| compound | space group | theory | remark | aggregate shear modulus [GPa] | polycrystalline elastic modulus E [GPa] | ν<sub>iso</sub> | C<sub>11</sub> [GPa] | C<sub>12</sub> [GPa] | C<sub>13</sub> [GPa] | experiment |
|---|---|---|---|---|---|---|---|---|---|---|
| C16 Zr<sub>2</sub>Ni | - | r2SCAN+rVV10 | - | 18.6 | 53.1 | 0.430 | 170 | 138 | 90.6 | C11 = 154.77 GPa (single crystal, 293 K), C12 = 128.2 GPa (single crystal, 293 K), C13 = 85 GPa (CuAl2 (C16) type); Zr2Ni (I4/mcm): Young's modulus = 76.82 GPa (polycrystal, film, nanoindentation) |
| B1 KF | - | vdW-DF-cx | - | 17.3 | 43.5 | 0.257 | 66.4 | 11.5 | 11.5 | shear modulus = 16.7 GPa (rock salt, 295 K, Hill average of single-crystal constants, ultrasonic pulse), Young's modulus = 42.58 GPa (NaCl structure, polycrystal, 298 K, Voigt-Reuss-Hill average of single-crystal constants, from single-crystal elastic constants), Poisson's ratio = 0.275 (isotropic average of measured elastic constants), C11 = 65 GPa (cubic, single crystal, 298 K), C12 = 15.2 GPa (single crystal, 300 K) |
| BaB<sub>6</sub> | Pm-3m | RPBE | - | 125 | 287 | 0.151 | 368 | 22.3 | 22.3 | Young's modulus = 385 GPa (298 K) |
| YAB (YAl<sub>3</sub>(BO<sub>3</sub>)<sub>4</sub>) | R32 | revPBE | - | 81.9 | 213 | 0.299 | 367 | 180 | 80.2 | C11 = 404.7 GPa (295 K, ultrasonic pulse-echo), C12 = 211.4 GPa (295 K, ultrasonic pulse-echo), C13 = 97.5 GPa (295 K, ultrasonic pulse-echo) |
| brucite Mg(OH)<sub>2</sub> | P-3m1 | r2SCANh | - | 42.1 | 101 | 0.194 | 175 | 49.6 | 13.5 | shear modulus = 35.8 GPa (Brillouin elastic constants), C11 = 156.7 GPa (brucite, trigonal, single crystal, 300 K, Brillouin scattering), C12 = 44.4 GPa (brucite (CdI2-type, trigonal), single crystal, 300 K, Brillouin spectroscopy), C13 = 12 GPa (brucite, trigonal, single crystal, 300 K, Brillouin scattering) |
| ferroelectric LiNbO<sub>3</sub> | R3c | optB86b-vdW | - | 65.8 | 166 | 0.260 | 202 | 62.7 | 69.4 | shear modulus = 68 GPa, Young's modulus = 170 GPa, Poisson's ratio = 0.258 (trigonal, single crystal, 293 K, Hill average of single-crystal constants, adiabatic, resonance), C11 = 203 GPa (single crystal, constant field), C12 = 54.7 GPa (trigonal ferroelectric, point group 3m, single crystal, 298 K, impedance spectroscopy resonance), C13 = 75 GPa (single crystal) |
| CeRhAs | Pnma | AM05 | - | 38.8 | 104 | 0.337 | 85.5 | 77.2 | 107 | - |
| Mn3Sn | P63/mmc | HSE06+D3 | D3 may have made this false; near a switch in D3 | 44.5 | 111 | 0.248 | 131 | 39.2 | 47.5 | C13 = 18.1 GPa (hexagonal kagome, antiferromagnetic, single crystal, 300 K, resonant ultrasound spectroscopy) |
| chrysoberyl (BeAl<sub>2</sub>O<sub>4</sub>) | - | r2SCAN0 | - | 173 | 423 | 0.219 | 473 | 134 | 118 | shear modulus = 160 GPa (single crystal, aggregate average of measured single-crystal elastic constants), Young's modulus = 446 GPa, Poisson's ratio = 0.3 |
| geikielite (MgTiO<sub>3</sub>) | R-3 | optB88-vdW | - | 88.9 | 227 | 0.276 | 324 | 136 | 87.7 | - |
| perovskite KZnF<sub>3</sub> | Pm-3m | optB86b-vdW | - | 37.2 | 96.3 | 0.295 | 134 | 50.1 | 50.1 | shear modulus = 39.2 GPa (cubic perovskite, 295 K, Hill average of measured single-crystal elastic constants, ultrasonic pulse), Poisson's ratio = 0.289 (perovskite, 295 K, Hill average of measured single-crystal constants, ultrasonic pulse), C11 = 134.5 GPa, C12 = 52.7 GPa |
| Be | P6<sub>3</sub>/mmc | AM05 | - | 160 | 335 | 0.0492 | 315 | 29.6 | 8.3 | shear modulus = 147 GPa (isotropic), Young's modulus = 293 GPa (polycrystal, commercial sheet), Poisson's ratio = 0.08 (I-70-A optical grade), C11 = 292.3 GPa (single crystal, 298 K, adiabatic), C12 = 26.7 GPa (hcp, single crystal, 298 K), C13 = 14 GPa (single crystal, 298 K, adiabatic) |
| AlB2-type ZrB2 | P6/mmm | revPBE | - | 225 | 511 | 0.134 | 549 | 55.3 | 117 | shear modulus = 220 GPa (ceramic, >95% dense), Young's modulus = 500 GPa (298 K, common value for TiB2, ZrB2 and HfB2), Poisson's ratio = 0.15 (hexagonal), C11 = 568 GPa (hexagonal), C12 = 56.9 GPa (single crystal, 300 K), C13 = 120.5 GPa (single crystal, 300 K) |
| InVO<sub>4</sub> | Cmcm | PBE+D3 | - | 41.3 | 106 | 0.278 | 197 | 61.9 | 69.8 | - |
| Ta4AlC3 | P63/mmc | DFT-PBEsol | - | 158 | 392 | 0.240 | 477 | 137 | 150 | shear modulus = 132 GPa (β, 413 MAX phase), Young's modulus = 324 GPa, Poisson's ratio = 0.23 (β) |
| rutile SnO<sub>2</sub> | P4<sub>2</sub>/mnm | revPBE | - | 82.3 | 211 | 0.281 | 198 | 127 | 120 | shear modulus = 101.7 GPa, Young's modulus = 263 GPa (298 K), Poisson's ratio = 0.29 (single crystal, Voigt-Reuss-Hill average of ultrasonic elastic constants), C11 = 261.7 GPa (single crystal), C12 = 177.2 GPa (single crystal), C13 = 156 GPa (single crystal, ultrasonic pulse superposition) |